Formula  Symmetry  Case  Method  Remark  Result  experiment
Al2BP3  P3m1  -  DFT-r2SCAN  -  directional harmonic mean hole mass ⟨1/mh*⟩⁻¹ 0.348 m_0  -
tetragonal Pt1 Ru1  No. 123  +1.6% biaxial strain parallel to (001), zero out-of-plane strain  DFT-r2SCAN  without LO-TO splitting  highest phonon wavenumber at q = 0 (without LO–TO splitting) 186 cm^-1  -
cubic Be2 C1  No. 225  uniaxial [110] strain of -1.5%  DFT-PBE  -  strain energy 2.376 meV atom⁻¹; uniaxial stress (tension positive) -7.562 GPa  -
α-Sn  No. 227  -  GFN1-xTB (tight binding)  -  volume 34.4 Å3/atom  volume 34.19 Å³/atom (diffraction)
MnAs  Pnma  -1.5% biaxial strain in the (001) plane  DFT-PBEsol  -  magnetic moment 0.78 μB/atom  unstrained MnAs (P63/mmc): saturation moment per atom 1.65 μB (0 K, absolute saturation)
BaFe2HfO6  R32  -  DFT-PBEsol  -  mass density 7.817 g/cc; average nearest-neighbor distance ⟨dNN⟩ 2.003 Å; a 5.417 Å; c lattice constant 13.13 Å; average distance from the Ba site to its 3 nearest neighbors 2.496 Å  -
Ba3O2Se  I4/mmm  -  HSE06@PBE  -  calculated electronic band gap 2.71 eV  -
CsCl-type RuAl  -  -  optB88-vdW  -  volume 13.6 Å3/atom  volume 13.39 Å³/atom (diffraction)
tetragonal Al1 Cu2 Ga1 S4  No. 82  -  DFT-PBE  -  mass density 3.850 g/cc; average nearest-neighbor distance ⟨dNN⟩ 2.297 Å; a 5.356 Å; c lattice constant 10.59 Å; average distance from the Cu site to its 4 nearest neighbors 2.319 Å  -
tetragonal Pd1 Se1  No. 84  -  RPBE  -  density of states N(E) averaged over approximately EF ± 0.4 eV 0.242 states/eV per atom  -
trigonal Pt3 Se10 Ti2  No. 164  +1.2% isotropic strain within the (0001) plane  GFN1-xTB (tight binding)  -  density of states N(E) averaged over approximately EF ± 0.4 eV 0.841 states/eV per atom; strain energy 1.202 meV atom⁻¹; average of the two in-plane principal stresses (tension taken as positive) 0.995 GPa  -
2H-CuAlO2  -  +2.4% biaxial strain parallel to (0001), zero out-of-plane strain  DFT-PBEsol  -  strain energy 12.06 meV atom⁻¹; average of the two in-plane principal stresses (tension taken as positive) 8.099 GPa  -
monoclinic Pb5 Se3 Te2  No. 12  -0.5% isotropic strain within the (001) plane  DFT-PBEsol  -  volume 30.1 Å3/atom  -
trigonal Al2 As1 Ca1 Ga1  No. 156  -  DFT-PBE  -  a 4.230 Å; c lattice constant 7.240 Å; mass density 3.534 g/cc; average nearest-neighbor distance ⟨dNN⟩ 2.655 Å; shortest Ca–neighbor distance in the first coordination shell 3.021 Å; d_max from Ca to its first coordination shell 3.111 Å  -
trigonal Ge4 Si5 Sn3  No. 156  -1.5% biaxial strain parallel to (0001), zero out-of-plane strain  DFT-PBE  -  strain energy 5.561 meV atom⁻¹; average of the two in-plane principal stresses (tension taken as positive) -2.396 GPa  -
tetragonal Mg1 O2 Sn1  No. 99  -  rev-vdW-DF2  -  volume 17.6 Å3/atom  -